NiAgIn4 in P4/mmm, at 1.5 GPa by r²SCAN → cell length a 4.392 Å, lattice constant c 6.595 Å, mass density 8.170 g/cm³, mean distance to the closest neighbouring atom 2.690 Å, shortest Ni–neighbor distance in the first coordination shell 2.661 Å, distance from nickel to the furthest atom in its first coordination sphere 2.661 Å
TiPd2 in I4/mmm, +3% uniaxial strain along [100] by r²SCAN → mean atomic volume 15.2 A^3/atom
MoGeSi in I4mm, #107 by GGA-PBEsol → mean atomic volume 14.1 A^3/atom
cadmium selenide (CdSe) in Fm-3m, #225 by AM05 → mean atomic volume 22.5 A^3/atom [experimental value: CdSe (P63mc): volume = 28.05 Å³/atom (diffraction)]
CsBi2F7 in Cmmm, +1.5% uniaxial strain along [001] by r²SCAN (remark: without LO-TO splitting) → highest-frequency Γ mode without LO–TO splitting 454 cm⁻¹
Ta2Mo3 intermetallic in I4/mmm, #139, at the lattice parameters of W2Mo3 by SevenNet-0 (machine-learned potential) (remark: without LO-TO splitting) → highest-frequency Γ mode without LO–TO splitting 195 cm⁻¹
scheelite-type PbWO4 in I41/a by r²SCAN (remark: without LO-TO splitting) → highest-frequency Γ mode without LO–TO splitting 918 cm⁻¹ [experimental value: highest zone-centre phonon = 905 cm⁻¹ (scheelite, single crystal, Raman, Ag mode)]
barium magnesium telluride (BaMgTe2) in P4/mmm, #123 by GGA-PBEsol → mean atomic volume 35.5 A^3/atom
calcium rhodium gallium silicide (CaRh2GaSi) in I4mm, #107 by r²SCAN → mean atomic volume 17.4 A^3/atom
ordered CdSe0.2Te0.8 in I-4, #82 by r²SCAN+rVV10 → mean atomic volume 33.3 A^3/atom
lanthanum aluminum telluride (La2Al2Te) in R-3m, #166 by r²SCAN → mass density 5.235 g/cm³, mean distance to the closest neighbouring atom 2.999 Å, cell length a 4.455 Å, lattice constant c 25.43 Å, average of the 6 shortest interatomic distances from the Te site 3.275 Å
cubic BaPbO3 in Pm-3m, #221 by SCAN → mean atomic volume 16.0 A^3/atom [experimental value: BaPbO3 (C2/m): volume = 15.47 Å³/atom (diffraction)]